Calculated properties

formula; symmetry; system; theory; remark; result; expt.
Ga2SSe; P63mc, hexagonal; -; BLYP+D3(BJ); -; reciprocal of the direction-averaged inverse hole effective mass 0.226 m_0; -
Ge11Si4Sn; Pm, monoclinic; +2% biaxial strain in the (010) plane, other dimensions held; HSE; -; calculated minimum direct band gap 0.498 eV; -
Hg4S3Te; I-42m; I-42m order; Stillinger-Weber (force field); -; average volume per atom 27.0 Å3/atom; -
Al8AsPSb6; Amm2, orthorhombic; +1.8% shear strain between [001] and [100]; mBJ; doubtful; reciprocal of the direction-averaged inverse hole effective mass 0.386 m_0; -
Mg3Sc3Tl2; Amm2; -; DFT-LDA; -; "ρ 6.035 g/cm³; mean NN distance 3.045 Å; unit-cell parameter a 4.945 Å; unit cell dimension b 6.382 Å; cell length c 10.75 Å; mean distance between the scandium site and the 12 closest atoms 3.106 Å"; -
Al6PAs5; Pm; -4.5% biaxial strain in the (001) plane; r²SCAN; -; calculated minimum direct band gap 1.254 eV; -
CoFeGaMn; F-43m, cubic; -; GGA-PBEsol; -; average volume per atom 11.3 Å3/atom; -
NaKCl2; P4/mmm; -; WC; -; formation energy from the elements -2.13 eV per atom; -
Ti2Fe4SnC; P4/mmm; -; DFT-LDA; -; "unit-cell parameter a 3.937 Å; cell length c 5.735 Å; ρ 8.405 g/cm³; mean NN distance 2.394 Å; minimum distance from Fe to its nearest neighbors 2.351 Å; maximum first-shell bond length around iron 2.784 Å"; -
monoclinic zirconium dioxide; P21/c, monoclinic; +1.5% uniaxial strain along [010], other dimensions held; GGA-PBEsol; -; calculated Eg 3.57 eV; unstrained ZrO2 (monoclinic, P21/c): band gap 5.83 eV (direct)
LaMnPS; P4/nmm, tetragonal; at 12 GPa; GGA-PBEsol; -; average volume per atom 16.4 Å3/atom; -
trigonal tellurium; -; -0.5% biaxial strain in the (10-10) plane; HSE; -; calculated minimum direct band gap 0.369 eV; unstrained Te (P3221): band gap 0.33 eV